First-principles data

formula, symmetry, system, observed, functional, calculated band-gap energy [eV]
tetragonal Cs2MgBr4, "I4/mmm, no. 139", "(100) face, 10.7 Å thick", -, HSE06, 4.49
RuRh, -, "(10-11) film, approximately 9 Å in thickness, {20-21}-oriented with respect to the parent hexagonal axes", -, HISS, 0.00
Mg2YAs2, -, "(11-20) film, about 11 Å thick (on the ordered crystal's own axes), with Al for the outermost Mg", -, TASK, 0.00
tetragonal Ti2Nb3N5, "I4/mmm, no. 139", "(110) face, 4.3 Å thick", -, HSEsol, 0.00
Co4Pd8Ni3Pt, R3m, -, -, SOGGA11, 0.00
tetragonal La2Sb, "P4/nmm, no. 129", "(101) face, 8.2 Å thick", "bulk La2Sb (I4/mmm): band gap = 0 eV (a metal, no gap)", HSE06, 0.00
tetragonal La2H5, "I41/amd, no. 141", "(110) face, 9.7 Å thick", -, PBEsol, 0.00
orthorhombic B2NP, "Pmc21, no. 26", "(110) face, 5.0 Å thick", -, HSE06, 3.17
Sc4ZrN4, I4/m, "(100) surface, 10.7 Å film", -, r²SCAN, 0.00
Sr2Ir, -, "(110) film, roughly 8 Å in thickness, outermost Ir sites occupied by Co", -, PBEsol, 0.00
monoclinic Ta2MoGe2Si4, "C2, no. 5", -, -, HSE06, 0.00
monoclinic Zr2CoNi, "P21/m, no. 11", -, -, HSE12, 0.00
tetragonal ZrNbN, "P4/nmm, no. 129", "(100) face, 9.9 Å thick", -, HSE06, 0.00
hexagonal Mg3YZn3, "P63/m, no. 176", "(0001) face, 9.1 Å thick", -, N12-SX, 0.00
trigonal Hf2SnS6, "P-31m, no. 162", -, -, GLLB-SC, 1.60
ScAgSe2, P212121, "(001) surface, 6.5 Å film", -, vdW-DF-cx, 1.91
orthorhombic CaLaY2C8, "Imma, no. 74", -, -, PBEsol, 0.00
tetragonal RbSrCl2Br, "P4/mbm, no. 127", "(100) face, 11.4 Å thick", -, PBEsol, 4.35
monoclinic In4Al2P3As3, "Cm, no. 8", -, -, HSE12s+SOC, 1.27
VCo3, Pm-3m, "(111) surface, 4.0 Å film", -, PBEsol+DMFT, 0.00
tetragonal LaTiIr2Ga, "I-4m2, no. 119", "(100) face, 8.1 Å thick", -, r²SCAN, 0.00
orthorhombic ordered Si0.5Sn0.5, "Pnnm, no. 58", "(110) face, 9.8 Å slab, dangling bonds saturated with H", -, HSE06, 1.59
monoclinic ZrPt2S6, "C2/m, no. 12", "sheet, layer count 1", -, LDA, 1.14
Cd3ZnHg2O6, C2/m, -, -, PBEsol, 0.70